Within r2SCAN, SmAgS2 (space group Pnma) is found to have a volume of 23.9 A^3/atom.
Ir (space group Fm-3m) was studied in r2SCAN, where its volume equals 14.6 A^3/atom.
Within r2SCAN+U, Ca27Mn4SnO32 (space group Cmmm) is found to have a volume of 13.5 A^3/atom.
Within r2SCAN, Cs2SnF4 (space group I4/mmm) is found to have a volume of 23.8 A^3/atom.
Within r2SCAN, NaSr4YAlCm(BO3)6 (space group P1) is found to have a volume of 11.9 A^3/atom.
Within r2SCAN+rVV10, Rb3LiSi4 (space group P213) is found to have a volume of 31.8 A^3/atom.
Within r2SCAN, CoSc5Nb6O24 (space group P-1) is found to have a volume of 11.5 A^3/atom.
Within HSE06, lithium nitride (space group Pm-3m) is found to have a volume of 14.2 A^3/atom. When Li3N (P6/mmm) is measured, the volume is 11.36 Å³/atom (diffraction).
Within r2SCAN, Mo31Rh5Al4 (space group P4/mmm) is found to have a volume of 15.2 A^3/atom.
Ni2Ir3Ga3 (space group R-3m) was studied in r2SCAN, where its volume equals 13.1 A^3/atom.
Within r2SCAN, Sc2HgB3 (space group P-3m1) is found to have a volume of 13.0 A^3/atom.
Within r2SCAN, VRu6Ir2 (space group Cmcm) is found to have a volume of 13.6 A^3/atom.